Q: What does DFT-HSE06 give for the (11-20) surface of CaHfO3 (space group R-3) (8.3 Å film)?
A: The mean distance to the nearest neighbour is 2.062 Å, the distance between the film's outermost nuclei is 7.356 Å and the shortest distance between two atoms is 1.960 Å.

Task: estimate the DFT-HSE06 result for the (001) face of YRh2Zn4 intermetallic (space group P4_2/mnm) (thickness t = 10.3 Å).
Answer: density of states within about 0.2 eV of the Fermi level 0.355 states/eV per atom

Q: What does DFT-PBEsol give for strontium calcium tungsten oxide (SrCaW2O8) (space group P2)?
A: The bulk modulus is 82 GPa.

Q: What does MACE-MPA-0 (machine-learned potential) give for Ti3VFe4 intermetallic (space group P4/mmm)?
A: The shear modulus (Hill average) is 92.18 GPa, the Young's modulus (Hill average) is 234.7 GPa, the elastic constant C11 is 297.7 GPa, the elastic constant C12 is 103.1 GPa, the elastic constant C13 is 108.0 GPa and the elastic constant C33 is 319.2 GPa.

Q: What does DFT-PBEsol give for a neutral missing Ta atom (v_Ta) in cesium tantalum bromide (Cs2TaBr6) (space group Fm-3m) (simulation box of 36 atoms)?
A: The density of states within about 0.4 eV of the Fermi level is 0.540 states/eV per atom.

Q: What does SevenNet-0 (machine-learned potential) give for Ni on the Zn site (Ni_Zn) (site 2 of 2) in magnesium rhodium zinc germanide (MgRh4Zn2Ge) (space group P4/mmm) (site fraction 1/8)?
A: The substitution energy is 1.27 eV.

Q: What does DFT-r2SCAN give for Pd substituting for Au in Zr2AuAl2 (space group P4/mbm) (1 in 8)?
A: The substitution energy is -0.25 eV.

Q: What does HSEsol give for Nb substituting for W (site 1 of 2) in W4MoC5 (space group P-6m2) (1 in 16)?
A: The density of states within about 0.4 eV of the Fermi level is 0.143 states/eV per atom.

Task: estimate the HSE03 result for double perovskite WCoBa2O6.
Answer: largest spin moment on one atom 2.718 μB
Experiment gives WCoBa2O6 (Fm-3m) an ordered moment of 2 μB (cubic double perovskite, rock-salt ordered, powder, for Co, 2 K, neutron diffraction).

Q: What does DFT-r2SCAN give for a neutral Bi-on-Mg antisite defect (Bi_Mg) (site 1 of 3) in Mg5Y6Bi intermetallic (space group Immm) (simulation box of 24 atoms)?
A: The mean outward shift of the defect site's first shell of neighbours is -0.033 Å and the largest shift of a host atom is 0.203 Å.

Q: What does OFR2 give for cerium nickel aluminum silicide (CeNiAl3Si) (space group Cm) (remark: doubtful: the average over energy may be far from the value at the Fermi level itself, and can even change the other way)?
A: The density of states within about 0.4 eV of the Fermi level is 1.251 states/eV per atom.

Q: What does DFT-PBEsol give for Zr2IrZn intermetallic (space group P2_1/m)?
A: The density of states within about 0.2 eV of the Fermi level is 0.511 states/eV per atom.

Q: What does DFT (LDA) give for a 2D slab of Sn2Ge2S3Se5 (space group Pm) (2-layer-thick film)?
A: The calculated band gap is 0.26 eV.

Q: What does DFT-HSE06 give for silicon dioxide (SiO2) (space group C2)?
A: The calculated widest gap near the Fermi level is 7.570 eV and the calculated gap between filled and empty levels is 7.570 eV.
In the lab, SiO2 (quartz, P3121) shows a band gap of 9.0 eV (approximate).

Q: What does DFT-r2SCAN give for the (100) face of calcium metaplumbate (CaPbO3) (space group Pnma) (thickness t = 11.8 Å)?
A: The ionization potential is 6.47 eV.

Q: What does N12 give for Al on the Cd site (Al_Cd) (site 3 of 3) in lead cadmium sulfide (PbCdS2) (space group P1) (site fraction 1/6) (remark: doubtful: it includes the strain energy of another functional's geometry)?
A: The substitution energy is 0.01 eV.

Q: What does r²SCAN+rVV10 give for tin platinum sulfide (SnPtS4) (space group C2/m)?
A: The median energy of the optical transitions is 4.185 eV.

Q: What does DFT-r2SCAN give for SrAgO2 (space group C2/m)?
A: The shortest distance between two atoms is 2.052 Å.

Q: What does DFT-r2SCAN give for neutral interstitial H (H_i) in Hf6PdIn2 intermetallic (space group P-62m) (27 atoms per supercell, pure elements as reference)?
A: The defect formation energy is -0.78 eV.

Task: estimate the PET-OMat-S (machine-learned potential) result for a neutral missing Ti atom (v_Ti) (site 3 of 5) in Ti5WC4Si2 (space group P3m1) (48 atoms per supercell, pure elements as reference).
Answer: defect formation energy 5.38 eV

Q: What does HSE03 give for F substituting for S in Ti4C2SSe (space group P-6m2) (1 in 4)?
A: The density of states within about 0.4 eV of the Fermi level is 0.317 states/eV per atom.

Task: estimate the DFT (LDA) result for B on the C site (B_C) in SnSi3CGe3 (space group Pmm2) (site fraction 1/4) (remark: doubtful: it includes the strain energy of another functional's geometry).
Answer: substitution energy -1.13 eV

Task: estimate the DFT-r2SCAN result for magnesium palladium fluoride (MgPdF4) (space group Cmmm).
Answer: volume 12.4 Å³ per atom

Q: What does HSEsol give for antifluorite magnesium silicide (remark: doubtful)?
A: The refractive index at 193 nm is 0.659.
Measurements on it find a refractive index of 4 (at 550 nm, approximate value).

Q: What does r²SCAN+SOC give for a neutral As-on-Ga antisite defect (As_Ga) (site 1 of 2) in Ga2In2N3As (space group Cm) (32 atoms per supercell, pure elements as reference) (remark: doubtful: it includes the strain energy of another functional's geometry)?
A: The defect formation energy is 3.14 eV.

Task: estimate the PET-MAD-S 1.6 (machine-learned potential) result for the (010) face of zirconium molybdenum nitride (ZrMoN2) (space group Pnma) (thickness t = 4.5 Å).
Answer: surface energy 2.50 J/m²

Task: estimate the DFT-HSE06 result for Nb2Co3Ir3 intermetallic (space group Fmmm).
Answer: calculated band gap 0.00 eV

Q: What does DFT-r2SCAN give for Bi substituting for Hg in Mg2CdHgSe4 (space group I-42m) (1 in 4)?
A: The substitution energy is 1.58 eV.

Task: estimate the DFT-r2SCAN result for the (100) face of nickel tin antimonide (Ni2SnSb) (space group Pbcm) (thickness t = 7.9 Å).
Answer: work function 4.64 eV

Task: estimate the DFT-HSE06 result for a neutral Se vacancy (site 1 of 2) in Pd3NiSe6 (space group R3) (30-atom cell).
Answer: density of states within about 0.4 eV of the Fermi level 0.401 states/eV per atom

Task: estimate the DFT-r2SCAN result for a neutral Ga-on-Al antisite defect (Ga_Al) in AlGa3As2Sb2 (space group Cmm2) (32 atoms per supercell, pure elements as reference).
Answer: defect formation energy 0.18 eV

Task: estimate the DFT-PBEsol result for In2Al4P3Sb3 (space group P3m1).
Answer: calculated gap between filled and empty levels 0.000 eV